TASK run on rhombohedral AlBiO3 finished: computed largest spacing between adjacent energy levels near the Fermi level = 4.205 eV, computed energy of the lowest unoccupied state relative to the highest occupied state = 4.205 eV
DD-RSH-CAM run on 1T-PtS2 finished: computed largest spacing between adjacent energy levels near the Fermi level = 0.967 eV, computed energy of the lowest unoccupied state relative to the highest occupied state = 0.967 eV [expt.: band gap = 0.95 eV]
GW (G0W0@r2SCAN) run on AgAlTe2 [I-42d], substitutional boron impurity at the aluminum site (B_Al), 1 in 8 finished: computed largest spacing between adjacent energy levels near the Fermi level = 1.949 eV, computed energy of the lowest unoccupied state relative to the highest occupied state = 1.949 eV [expt.: undoped AgAlTe2 (I-42d): band gap = 2.27 eV (300 K, room-temperature measurement quoted from Tell et al.)]
DSH run on Al2BInN4 [P-42m] finished: computed largest spacing between adjacent energy levels near the Fermi level = 3.790 eV, computed energy of the lowest unoccupied state relative to the highest occupied state = 3.790 eV
HSE06 run on MgO3Si post-perovskite [Cmcm], substitutional cadmium impurity at the magnesium site (Cd_Mg), 1 in 6 finished: computed largest spacing between adjacent energy levels near the Fermi level = 6.265 eV, computed energy of the lowest unoccupied state relative to the highest occupied state = 6.265 eV [expt.: undoped MgO3Si (enstatite, Pbca): band gap = 8.8 eV (300 K, normal-incidence specular reflectance)]
AM05 run on GeMgO6Sc2 [R3], neutral magnesium antisite on the scandium site (Mg_Sc) (site 1 of 2), 40-atom cell finished: computed largest spacing between adjacent energy levels near the Fermi level = 4.391 eV, computed energy of the lowest unoccupied state relative to the highest occupied state = 0.000 eV
HISS run on Hf3S4Se4Ti, atomically thin sheet finished: computed largest spacing between adjacent energy levels near the Fermi level = 1.541 eV, computed energy of the lowest unoccupied state relative to the highest occupied state = 1.541 eV
r2SCAN+rVV10 run on SrCa2N2 [P-3m1] finished: computed largest spacing between adjacent energy levels near the Fermi level = 2.041 eV, computed energy of the lowest unoccupied state relative to the highest occupied state = 2.041 eV
revPBE0 run on AlGa3N3P [Pm], neutral gallium-site vacancy (V_Ga) (site 3 of 3), 32-atom cell finished: computed largest spacing between adjacent energy levels near the Fermi level = 1.271 eV, computed energy of the lowest unoccupied state relative to the highest occupied state = 0.854 eV, net spin magnetisation per cell = 1 Bohr magnetons, largest atomic spin magnetic moment = 0.617 Bohr magnetons
r2SCAN-L run on Ag2Rb2S2Se2Zr [C2] finished: computed largest spacing between adjacent energy levels near the Fermi level = 2.039 eV, computed energy of the lowest unoccupied state relative to the highest occupied state = 2.039 eV
GW (G0W0@r2SCAN) run on Ba3CaGe2O8 [P-3m1], substitutional chlorine impurity at the oxygen site (Cl_O) (2-fold site), 1 in 16 (remark: doubtful) finished: computed largest spacing between adjacent energy levels near the Fermi level = 2.601 eV
HSE06 run on trigonal H3Lu (remark: doubtful: the k-points may have missed a band edge, or a crossing of bands) finished: computed largest spacing between adjacent energy levels near the Fermi level = 0.493 eV, computed energy of the lowest unoccupied state relative to the highest occupied state = 0.493 eV
DD-PBE0+SOC run on Cd5PbS2Se4 [Cm], neutral sulfur-site vacancy (V_S) (3-fold site), 36-atom cell finished: computed largest spacing between adjacent energy levels near the Fermi level = 1.554 eV, computed energy of the lowest unoccupied state relative to the highest occupied state = 1.554 eV
HSE06 run on CaK2O4Sn [P2/m], substitutional chlorine impurity at the oxygen site (Cl_O) (next to 1 Ca and 2 Sn), 1 in 16 finished: computed largest spacing between adjacent energy levels near the Fermi level = 3.163 eV, computed energy of the lowest unoccupied state relative to the highest occupied state = 0.000 eV
HSE06 run on Ta2Te2Se, neutral Te vacancy (site 1 of 2) in a sheet, 30-atom cell finished: computed largest spacing between adjacent energy levels near the Fermi level = 0.228 eV, computed energy of the lowest unoccupied state relative to the highest occupied state = 0.228 eV
PBE0 run on In2Al2BAs5 [R3m] finished: computed largest spacing between adjacent energy levels near the Fermi level = 0.588 eV, computed energy of the lowest unoccupied state relative to the highest occupied state = 0.588 eV
r²SCAN run on Al4CO4 [Cmc2_1], substitutional titanium impurity at the aluminum site (Ti_Al) (site 2 of 3), 1 in 24 finished: computed largest spacing between adjacent energy levels near the Fermi level = 3.129 eV, computed energy of the lowest unoccupied state relative to the highest occupied state = 0.731 eV
r2SCAN+rVV10 run on In2N6Sc3Y [C2], neutral scandium-site vacancy (V_Sc) (site 3 of 3), 36-atom cell finished: computed largest spacing between adjacent energy levels near the Fermi level = 1.761 eV, computed energy of the lowest unoccupied state relative to the highest occupied state = 0.000 eV
DD-RSH-CAM run on 2H-MoS2 [P6_3/mmc] finished: computed largest spacing between adjacent energy levels near the Fermi level = 1.480 eV, computed energy of the lowest unoccupied state relative to the highest occupied state = 1.480 eV
HSE06 run on Na3Mg2BiO6 [C2/m], neutral Mg vacancy, 36-atom cell finished: computed largest spacing between adjacent energy levels near the Fermi level = 2.916 eV, computed energy of the lowest unoccupied state relative to the highest occupied state = 0.062 eV, net spin magnetisation per cell = 2 Bohr magnetons, largest atomic spin magnetic moment = 0.422 Bohr magnetons
HSEsol run on Th2NBiO [I-4m2], P substituting for N, 1 in 5 finished: computed largest spacing between adjacent energy levels near the Fermi level = 0.752 eV, computed energy of the lowest unoccupied state relative to the highest occupied state = 0.752 eV
PBEsol0 run on PH4Br [P4/nmm], neutral H vacancy, 48-atom cell finished: computed largest spacing between adjacent energy levels near the Fermi level = 3.000 eV, computed energy of the lowest unoccupied state relative to the highest occupied state = 2.465 eV, net spin magnetisation per cell = 1 Bohr magnetons, largest atomic spin magnetic moment = 0.220 Bohr magnetons
RS-DDH run on CsSrF3 [Pm-3m], Cl substituting for F, 1 in 21 finished: computed largest spacing between adjacent energy levels near the Fermi level = 9.889 eV, computed energy of the lowest unoccupied state relative to the highest occupied state = 9.889 eV
HSE06 run on BaMnO3 [R3m] finished: computed largest spacing between adjacent energy levels near the Fermi level = 3.573 eV, computed energy of the lowest unoccupied state relative to the highest occupied state = 3.573 eV, largest atomic spin magnetic moment = 2.721 Bohr magnetons [expt.: BaMnO3 (P63/mmc): ordered moment = 1.31 μB (for Mn, 1.7 K, neutron powder diffraction)]